Compound, Space group, System, Theory, Remark, Result, expt.
Cu2SnS3, Cc, -, B3LYP, -, "calculated smallest direct band-gap energy Eg,dir 0.91 eV", -
pyrite-type RuS2, Pa-3, -, revPBE+D3, -, mean atomic volume 14 Å3/atom, volume = 14.72 Å³/atom (diffraction)
LiIO3, P63, on the r2SCAN structure, "r2SCAN with independent particles and HSE06's gap, at 589 nm", -, refractive index n 1.96; linear birefringence 0.227, "refractive index = 1.86 (single crystal), size of the birefringence = 0.1406 (α, single crystal, at 1060 nm)"
β-silver iodide, No. 186, on the r2SCAN+rVV10 structure, B3LYP, -, "calculated smallest direct band-gap energy Eg,dir 2.78 eV", "band gap = 2.8 eV (wurtzite, 300 K)"
full-Heusler Ru2VGe, -, -, r2SCAN+rVV10, -, mean atomic volume 13 Å3/atom, -
smithsonite (zinc carbonate), No. 167, -, "vdW-DF3-opt2, Reuss's bound, as under hydrostatic pressure", -, bulk modulus K 122 GPa, bulk modulus = 124 GPa
K3CdB5O10, No. 14, on the r2SCAN structure, mBJ, -, calculated band gap Eg 6.7 eV, -
ReB4 (rhenium tetraboride), No. 194, -, r2SCAN+D3, -, isotropic modulus of rigidity 247 GPa; polycrystalline Young's modulus E 593 GPa; aggregate Poisson's ratio 0.199; single-crystal elastic constant C11 613 GPa; single-crystal elastic constant C12 126 GPa; single-crystal elastic constant C13 120 GPa, -
Li3NiCoMnO6, C2, -, HSE06+D3, the highest of several in any direction, zone-centre longitudinal optic mode frequency 734 cm-1, -
skutterudite cobalt triantimonide, -, -, r2SCAN+rVV10, -, isotropic modulus of rigidity 67.3 GPa; polycrystalline Young's modulus E 164 GPa; aggregate Poisson's ratio 0.216; single-crystal elastic constant C11 208 GPa; single-crystal elastic constant C12 40.1 GPa; single-crystal elastic constant C13 40.1 GPa, "shear modulus = 60 GPa (skutterudite, 298 K, 99% dense), Young's modulus = 148 GPa (skutterudite, 298 K, 99% dense), Poisson's ratio = 0.22"
γ-Ge3N4, Fd-3m, -, rev-vdW-DF2, -, formation energy -0.1 eV per atom, Ge3N4 (phase not stated): formation enthalpy = -15.1 kcal/mol (298 K)
SrFe2As2, I4/mmm, -, r2SCAN meta-GGA, -, mean atomic volume 20 Å3/atom, volume = 19.04 Å³/atom (diffraction)